First-principles data

crystal  space group  case  functional  remark  result  experiment
BiTaO4  I41/amd  (110) surface, 10.5 Å film  HSE06@PBE  -  calculated minimum direct band gap 4.577 eV  bulk BiTaO4 (P-1): band gap 2.77 eV (powder, UV-visible diffuse reflectance)
Na2ThF6(10-10) surface  P-62m  15.6 Å film  HSE06 hybrid DFT  -  E_vac − E_VBM 9.35 eV  -
Rb2Bi3  Fmmm  neutral Rb-site vacancy (8-fold site), 30-atom cell  DFT (PBE)  -  mean radial displacement of the defect's first coordination shell (positive outward) -0.011 Å; maximum atomic displacement in the host lattice 0.220 Å  -
magnesium chloride  Pmma  sheet, 2 layers  r2SCAN+D3(BJ)  -  conduction-band effective mass 0.38 m_0  -
monoclinic GaAlO3(100) surface  C2/m  11.7 Å film  HSE06@PBE  -  E_vac − E_VBM 8.17 eV  -
TiCuAl4  I-4m2  neutral Cu-site vacancy, 24-atom cell, from the pure elements  DFT-LDA  -  ΔE_f 1.13 eV  -
TiVSi4  P2_1/m  -  LAK  -  density of states within about 0.4 eV of the Fermi energy 0.424 states/eV per atom  -
ZrSn2S6  C2/m  sheet, 1 layer  rev-vdW-DF2  -  E_vac − E_VBM 6.78 eV  -
BaSrF4(11-20) surface  R-3m  6.4 Å film  HSE06@PBE  -  E_vac − E_VBM 7.96 eV  -
rock-salt lead selenide  Fm-3m  -  HSE06 hybrid DFT  -  calculated minimum direct band gap 0.877 eV  smallest direct gap 0.29 eV (rocksalt, 300 K, direct)
Hf3SSe5  Cm  -  PET-OMAD-S+D3(BJ) (machine-learned potential)  -  cell volume per atom 22.2 Å^3/atom  -
marcasite-type ruthenium diantimonide  Pnnm  neutral N interstitial defect, under +0.8% of biaxial strain in the (001) plane, 24-atom cell, Ru-rich  r2SCAN meta-GGA  doubtful: it includes the strain energy of another functional's geometry  ΔE_f 2.57 eV  -
KRb3Bi8  P-4m2  -  DFT (PBE)  -  calculated bandgap 0.00 eV  -
W2Mo2S5Se3  -  sheet  DFT (PBEsol)  doubtful  E_vac − E_VBM 5.35 eV  -
Bi2SSeTe  R3m  sheet, 1 layer  PET-OMAD-S+D3(BJ) (machine-learned potential)  -  formation enthalpy -0.21 eV per atom  -
lanthanum aluminate  Imma  neutral La-site vacancy, 40-atom cell, from the pure elements  DFT (PBEsol)  -  ΔE_f 12.46 eV  -
ZrPtSi2  Pmn21  (100) surface, 8.2 Å film  DFT (PBE)  -  density of states within about 0.2 eV of the Fermi energy 0.375 states/eV per atom  -
Na2CoRuO4(010) surface  C2/m  7.6 Å film  DFT (PBEsol)  -  vacuum work function 3.18 eV  -
HfZr3O8  P-42m  neutral O-site vacancy (next to 1 Hf and 1 Zr), 24-atom cell, from the pure elements  DFT (PBEsol)  -  ΔE_f 6.10 eV  -
ZnSiS3  Cc  (010) surface, 5.6 Å film  DFT (PBE)  -  electron affinity χ 4.62 eV  -
Pb5S4Te  R-3m  (11-20) surface, 4.3 Å film  DFT (PBE)  -  electron affinity χ 3.13 eV  -
B2 cobalt aluminide  -  -  r2SCAN meta-GGA  doubtful  mean Fermi speed 2.945 10⁵ m/s  -
Hf2P3I3  Pm  -  PBE+D3(BJ)  -  cell volume per atom 25.2 Å^3/atom  -
WVS4  P-6m2  neutral Li interstitial defect, 24-atom cell, from the pure elements  rev-vdW-DF2  doubtful: the cells may differ in a second way, such as a distortion that only some of them made, so their differences needn't come from the stated change  ΔE_f -2.02 eV  -